formula; space group; system; theory; remark; atomic volume [Å³ per atom]; expt.
rhombohedral C₃In₄; R-3m; under uniaxial strain of +3% in the [11-20] direction; DFT-r2SCAN; -; 17.2; -
triclinic C₁₆H₁₂N₈Se₂; P-1; pressurized to 1.5 GPa; PET-MAD-S 1.6+D3(BJ) (machine-learned potential); -; 9.6; -
orthorhombic AgRh₅; Cmmm; -; DFT-PBEsol; -; 14.0; -
tetragonal AgAsIn₂S₂; I-4m2; -; mBEEF; -; 26.3; -
Pb2CdSn3S6; C2/m; -; WC; -; 24.3; -
trigonal Cd₆S₂SeTe₃; P3m1; (10-10) biaxial strain, ε = -2.4%; DFT-HSE06; -; 30.1; -
Pb3Zn2S5; I-4m2; -; MS-PBEl; -; 28.6; -
tetragonal Ba₄Bi₂O; I4mm; -; DFT-r2SCAN; -; 37.8; -
tetragonal As₂GaNi₇; I4/mmm; -; DFT-r2SCAN; -; 12.3; -
monoclinic Ag₂K₂S₄Ti; C2; -; MACE-MPA-0 (machine-learned potential); -; 27.5; -
orthorhombic Mo₆Ti; Fmmm; -; DFT-r2SCAN; -; 15.7; -
trigonal CrN₆Nb₃Zr₂; P3m1; -; MACE-MPA-0 (machine-learned potential); -; 11.0; -
rock-salt YS; Fm-3m; -; DFT-HSE06; -; 20.8; volume = 20.65 Å³/atom (diffraction)
trigonal Hg₃Pb₃S₂Se₄; P-3m1; -; OFR2; -; 24.8; -
Co2Al3; I4/mmm; at 4.5 GPa; DFT (LDA); -; 11.4; -
LaScO3; P3m1; -; DFT-r2SCAN; -; 13.9; LaScO3 (Pnma): volume = 13.31 Å³/atom (diffraction)
VNb2WSe8; Pmm2; -; rVV10; -; 22.2; -
tetragonal Ni₂NpSi₂; I4/mmm; -; DFT-PBEsol; not the ground state; 14.4; -
Cs2MnF5; P4/mmm; +1.5% biaxial strain in the (001) plane; DFT-PBEsol; not the ground state; 21.6; -
monoclinic IS₂; C2/m; -; HSE06+D3(BJ); -; 25.4; -
rhombohedral Cl₆K₂NaY; R-3; (0001) biaxial strain, ε = -3%; DFT-HSE06; -; 28.9; -
rock-salt YN; Fm-3m; -1.5% biaxial strain in the (111) plane; DFT-r2SCAN; -; 14.3; unstrained YN (Fm-3m): volume = 14.50 Å³/atom (diffraction)
Ir2HgGa; Fm-3m; -; DFT-PBEsol; -; 15.4; -
4H-zinc selenide; P6₃mc; P63mc (form 2) before relaxation; Stillinger-Weber (force field); -; 22.8; ZnSe (F-43m): volume = 22.76 Å³/atom (diffraction)